First-principles data

formula, space group, method, result, experiment
rutile-type tellurium dioxide, -, HSE06, theoretical least direct gap 1.09 eV; density 6.18 g/cm³, "TeO2 (alpha-TeO2 (paratellurite), P41212): smallest direct gap = 3.79 eV (powder, diffuse reflectance spectroscopy); TeO2 (paratellurite, P41212): density = 5.99 g/cm³ (298 K)"
tetragonal thallium(I) fluoride, P4/nmm, HSE06, theoretical least direct gap 3.98 eV, -
Rb2Al4SnTe8, C2, HSE06, theoretical least direct gap 2.34 eV; theoretical band gap with spin-orbit coupling 1.94 eV, -
zinc tantalate (ZnTa2O6), R3, HSEsol, theoretical least direct gap 5.00 eV; theoretical band gap with spin-orbit coupling 4.80 eV; density 8.13 g/cm³; energy above competing phases 44 meV/atom, ZnTa2O6 (Pbcn): band gap = 4.36 eV